apatite Ca5P3O12F; hybrid DFT (HSE06); a-axis lattice constant 9.417 Å; c-axis lattice parameter 6.868 Å; vs experiment: a = 9.368, c = 6.89 Å (apatite, natural green apatite, 0.57 wt% CO2, minor rare earths)
CsCl-type RhHf; r²SCAN+rVV10, corrected for spin-orbit coupling; E_form -0.88 eV/atom; vs experiment: formation enthalpy -192 kJ/mol, or -0.996 eV per atom (give or take 0.023)
orthorhombic KCN (Pmmn); DFT (r2SCAN); average volume per atom 23.0 Å³ per atom
Cs3Sb2Br9 (P-3m1); DFT-PBE; E_form -1.21 eV/atom
Tm2CdS4 (thulium cadmium sulfide) (Fd-3m); DFT (r2SCAN); a-axis lattice constant 11.113 Å; vs experiment: a = 11.085 Å (spinel)
AgPdI3O9 (P-1); DFT (r2SCAN); a-axis lattice constant 7.341 Å; cell length b 8.085 Å; c-axis lattice parameter 8.552 Å; angle between the b and c axes 63.00 degrees; lattice parameter β 76.50 degrees; γ 82.60 degrees
EuZn2P2 (P-3m1); DFT-PBEsol; a-axis lattice constant 4.019 Å; c-axis lattice parameter 6.723 Å; vs experiment: a = 4.087, c = 7.008 Å (trigonal CaAl2Si2-type, 300 K, powder XRD Rietveld refinement)
SnNiZr half-Heusler; DFT (r2SCAN); isotropic shear modulus 80.7 GPa; E (polycrystalline average) 201 GPa; stiffness matrix element C11 256 GPa; stiffness matrix element C12 68.9 GPa; stiffness matrix element C13 68.9 GPa; stiffness matrix element C33 256 GPa; vs experiment: shear modulus 75.1 GPa (half-Heusler, isotropic polycrystal, printed as c44, RUS), Young's modulus 241.1 GPa (half-Heusler, polycrystal, nanoindentation)